Calculations on ordered Hf1.5Zr2.5Zn (Amm2, No. 38) with vdW-DF-cx yield a theoretical E_gap of 0.00 eV.
Calculations on BaSrAl4S8 (barium strontium aluminum sulfide) (C222, No. 21) (+2% biaxial strain in the (100) plane, other dimensions held) with PET-MAD-S 1.6 (machine-learned potential) yield a strain energy per atom of 4.766 meV atom⁻¹ and an average in-plane normal stress (+ tensile, − compressive) of 1.471 GPa.
Calculations on Ba2AlO4 (barium aluminum oxide) (I4/mmm, No. 139) with r2SCAN yield a density of electronic states g(E) within roughly 0.2 eV on either side of the Fermi level of 1.041 states/eV per atom.
With SevenNet-0 (machine-learned potential), we obtain for Ru2BiO6 (P-31m) (+1% biaxial strain in the (0001) plane) a strain energy per atom of 1.163 meV atom⁻¹ and an average in-plane normal stress (+ tensile, − compressive) of 1.454 GPa.
With HSE06+D3(BJ), we obtain for C2Br3N (P21/c, No. 14) (at 1.5 GPa) a theoretical E_gap of 4.04 eV.
With r²SCAN+rVV10, we obtain for Ba2TaO4 (I4/mmm) (+1.6% uniaxial strain along [001]) a density of electronic states g(E) within roughly 0.2 eV on either side of the Fermi level of 0.308 states/eV per atom, a strain energy per atom of 2.360 meV atom⁻¹ and a uniaxial stress (+ tensile, − compressive) of 2.636 GPa.
Calculations on Eu2CuH6 (europium copper hydride) (P-3m1, No. 164) with PBEsol+U+SOC yield a net magnetization of 1.52 μ_B/atom.
Calculations on Ta3Pd2 intermetallic (I4/mmm, No. 139) with AM05 yield a formation energy per atom of -0.30 eV/atom.
With r2SCAN, we obtain for InCr4NiSe8 (indium chromium nickel selenide) (F-43m, No. 216) (+0.75% uniaxial strain along [001]) a ρ of 5.643 g/cm^3, a mean nearest-neighbour distance of 2.501 Å, a shortest bond length from In to its first coordination sphere of 2.559 Å, a longest In–neighbour distance in the first coordination sphere of 2.559 Å and an average lateral strain of -0.333 %.
With r2SCAN, we obtain for Pd4AuCuSn4 intermetallic (Pm, No. 6) a formation energy per atom of -0.33 eV/atom.
Calculations on Ti2ZrSe2Te4 (P3m1, No. 156) (-0.8% biaxial strain in the (0001) plane) with rVV10 yield a density of electronic states g(E) within roughly 0.2 eV on either side of the Fermi level of 0.715 states/eV per atom, a strain energy per atom of 1.139 meV atom⁻¹ and an average in-plane normal stress (+ tensile, − compressive) of -0.739 GPa.
With r2SCAN, we obtain for La3In2Ge4 (lanthanum indium germanide) (C2/m, No. 12) a ρ of 6.835 g/cm^3, a mean nearest-neighbour distance of 2.835 Å, a cell parameter a of 12.11 Å, a lattice parameter b of 4.336 Å, a c lattice constant of 9.477 Å and a β angle of the conventional unit cell of 113.8 °.
With rev-vdW-DF2, we obtain for Nb5Te2 (niobium telluride) (I4/mmm, No. 139) (+2% biaxial strain in the (001) plane) a density of electronic states g(E) within roughly 0.2 eV on either side of the Fermi level of 0.873 states/eV per atom and an average in-plane normal stress (+ tensile, − compressive) of 4.619 GPa.
Calculations on BaCuSF (P4/nmm) with PBEsol yield a lowest Γ-point phonon frequency excluding acoustic modes (imaginary reported as negative) of 54.33 1/cm, a mean electronic dielectric constant ε_∞ of 5.790 and a direction-averaged n(0) of 2.406.
Calculations on ScZr4TiPb4 intermetallic (P4/m, No. 83) with PET-OMat-S (machine-learned potential) yield a formation energy per atom of -0.15 eV/atom.
Calculations on Sn5SSe5Te4 (P3m1) (-1% biaxial strain in the (0001) plane) with r²SCAN+D3(BJ) yield a volume of 28.1 Å^3/atom.
With r²SCAN+rVV10, we obtain for W2TiMoS8 (tungsten titanium molybdenum sulfide) (P3m1, No. 156) (+1.6% biaxial strain in the (0001) plane, other dimensions held) a strain energy per atom of 7.769 meV atom⁻¹ and an average in-plane normal stress (+ tensile, − compressive) of 4.316 GPa.
With PBEsol, we obtain for Ag4Zn2SnSiO8 (P1, No. 1) (-0.8% biaxial strain in the (100) plane) a strain energy per atom of 0.779 meV atom⁻¹ and an average in-plane normal stress (+ tensile, − compressive) of -0.997 GPa.
With r2SCAN, we obtain for MgCu2-type ZrFe2 (-0.5% biaxial strain in the (001) plane) a theoretical E_gap of 0.00 eV.
With BEEF-vdW, we obtain for ordered Sn0.5Ge0.25Si0.25 (R3m, No. 160) (remark: doubtful: it includes the strain energy of another functional's geometry) a formation energy per atom of 0.15 eV/atom.
With OFR2, we obtain for CaH2 (calcium hydride) (Fm-3m, No. 225) a theoretical lowest direct band-gap energy E_dir of 3.268 eV.
With r2SCAN, we obtain for SnC (tin carbide) (P63mc, No. 186) (+1.6% uniaxial strain along [11-20], other dimensions held) a theoretical E_gap of 0.95 eV.
With LDA, we obtain for B2 CoFe (Pm-3m) a density of electronic states g(E) within roughly 0.2 eV on either side of the Fermi level of 0.898 states/eV per atom, an average Fermi velocity of 3.015 10⁵ m/s, a degree of spin polarisation around E_F of -70.68 % and a maximum site-projected spin moment of 2.560 Bohr magnetons. In the lab, it shows an ordered moment of 2.9 μB (for Fe, ordered alloy, neutron diffraction and magnetometer).
With r2SCAN, we obtain for Fe3B (iron boride) (I-42m, No. 121) (remark: doubtful) a formation energy per atom of -0.13 eV/atom.
With PET-MAD-S 1.6 (machine-learned potential), we obtain for HgSiSbAs (I212121, No. 24) a bulk modulus K of 58 GPa.
With HSE06, we obtain for Ti2P2O9 (P21/c, No. 14) (+1.6% uniaxial strain along [010]) a theoretical lowest direct band-gap energy E_dir of 4.727 eV.
With HSE06, we obtain for Hg2Mg5S4Se3 (R3m) a theoretical lowest direct band-gap energy E_dir of 1.238 eV.
With rev-vdW-DF2, we obtain for InGaS3 (R3m) a theoretical E_gap of 0.18 eV. As measured, InGaS3 (P61) has a band gap of 2.73 eV (imaging spectroscopic ellipsometry).
With LDA, we obtain for C34H42N6NiS4 (P-1, No. 2) (at 3 GPa) (remark: doubtful: the cell isn't fully relaxed) a volume of 8.0 Å^3/atom. Experimentally, C34H42N6NiS4 (P-1) at ambient pressure has a volume of 10.96 Å³/atom (296 K, diffraction).
With MACE-MPA-0 (machine-learned potential), we obtain for SrTlB2O6 (R-3, No. 148) a volume of 13.6 Å^3/atom.
Calculations on Cd5MgSe4Te2 (P3m1, No. 156) (+1.6% uniaxial strain along [11-20]) with PBEsol (remark: doubtful: the gap is so narrow that the bands may be crossed or inverted) yield a theoretical lowest direct band-gap energy E_dir of 0.127 eV.
With rVV10, we obtain for NbPt3S3Se5 (P3m1) a density of electronic states g(E) within roughly 0.4 eV on either side of the Fermi level of 0.353 states/eV per atom.